Crystal, Space group, experimental value, Functional, Remark, Volume [Å³ per atom]
CuAg4, Immm, -, r2SCAN, -, 16.2
ordered Ba1.5Sr0.5ZrS2Te2, Amm2, -, HSE06, -, 31.1
Ti3MoAl2, Cmmm, -, PBEsol, -, 15.6
Mn2Ni2Co, Cm, -, PET-OMat-S (machine-learned potential), -, 10.8
Pd4Pt4Sn, I4/mmm, -, PBEsol, -, 15.2
PtCu2Ni4, P-1, -, PBEsol, -, 11.4
MgAlGaO4, Imma, -, SevenNet-l3i5 (machine-learned potential), -, 10.3
SrZnO2 (strontium zincate), Pnma, volume = 13.90 Å³/atom (diffraction), PBEsol, -, 13.5
Li6SnSi2F18, P3, -, r2SCAN+D3(BJ), -, 10.0
Tl3AsO4 (thallous arsenate), P63, -, MACE-MPA-0 (machine-learned potential), -, 24.5
rutile vanadium(IV) oxide, P42/mnm, volume = 9.77 Å³/atom (diffraction), PBEsol, -, 9.6
ordered Zn0.25Hg0.75Te, P-43m, -, Stillinger-Weber (force field), -, 32.3
Y4In2O9, Cm, -, PBEsol, -, 13.1
Hf4TaNb2C7, Cm, -, PET-MAD-S 1.6 (machine-learned potential), -, 11.8
CdSiPAs, Cc, -, r2SCAN, -, 22.5
Sc2In3, P4/m, -, PBEsol, -, 21.9
Co2Pt6Cu5Ni3, C2, -, PBEsol, doubtful: it relaxed to a cell whose proportions differ from the given one's by over 8%, 12.6
CoInAgCu2, Cmcm, -, r2SCAN, -, 14.7
MnPd4Cu4, I4/mmm, -, MACE-MPA-0 (machine-learned potential), -, 13.9
Sc2ZrNiAu2Al3, Amm2, -, r2SCAN+rVV10, -, 17.4
Zn3Se2S, I-4m2, -, PBEsol, -, 21.3
CaTiF6 (calcium fluorotitanate), C2/m, CaTiF6 (R-3m): volume = 16.99 Å³/atom (diffraction), LDA, -, 16.8
Ca2ZrSnP2N2, P2/m, -, r2SCAN, -, 18.0
VMoSn3Te10, Cm, -, PBEsol, -, 28.2